Simulation summary

With PBEsol, we obtain for Ta2Si [I4/mcm] (-1.5% biaxial strain in the (100) plane) a volume per atom of 15.6 A^3/atom. Calculations on Ga2AlAsSb2 [P3m1] (+1.5% biaxial strain in the (0001) plane) with LDA yield a volume per atom of 26.7 A^3/atom. With PBE, we obtain for LaCeBr6 [P-6] a volume per atom of 32.1 A^3/atom. Calculations on Co3NiSiPb [P3m1] with MACE-MPA-0 (machine-learned potential) yield a volume per atom of 13.4 A^3/atom. In the lab, unstrained Fe4Sr4O11 (Cmmm) shows a volume of 12.17 Å³/atom (diffraction). Calculations on Fe4Sr4O11 [Cmmm, no. 65] (-2% uniaxial strain along [001]) with MACE-MPA-0 (machine-learned potential) yield a volume per atom of 12.7 A^3/atom. With PET-OMat-S (machine-learned potential), we obtain for BVO4 [I-4, no. 82] (at 2 GPa) a volume per atom of 13.4 A^3/atom. With PBE, we obtain for Bi2LiKO6 [R32, no. 155] a volume per atom of 14.8 A^3/atom. With SevenNet-l3i5 (machine-learned potential), we obtain for Zr3HfO8 [I-42m, no. 121] a volume per atom of 11.6 A^3/atom. Calculations on NiCo2Pd [P4/mmm, no. 123] with PET-OMat-S (machine-learned potential) yield a volume per atom of 12.1 A^3/atom. Experimentally, ZnS (P63mc) has a volume of 19.81 Å³/atom (diffraction). Calculations on wurtzite ZnS with PBE yield a volume per atom of 20.2 A^3/atom. Calculations on NiPtCo2Fe4 [C2/m, no. 12] (+1% biaxial strain in the (001) plane) with EAM (force field) yield a volume per atom of 11.7 A^3/atom. With SevenNet-0 (machine-learned potential), we obtain for LuScO3 [I4/mcm, no. 140] a volume per atom of 13.2 A^3/atom. With MACE-MPA-0 (machine-learned potential), we obtain for TiZrSn2O6 [Pmm2, no. 25] (-3% uniaxial strain along [010]) a volume per atom of 15.0 A^3/atom. Calculations on Hg3Cd5Te8 [Cm, no. 8] with PET-MAD-S 1.6 (machine-learned potential) yield a volume per atom of 35.3 A^3/atom. Calculations on ZnCdP2S6 [C2, no. 5] (+2% biaxial strain in the (001) plane) with PET-OMat-S+D3(BJ) (machine-learned potential) yield a volume per atom of 21.3 A^3/atom. Calculations on TiZrBa2Se6 [P-3m1, no. 164] (at 4.5 GPa) with PBEsol yield a volume per atom of 24.0 A^3/atom.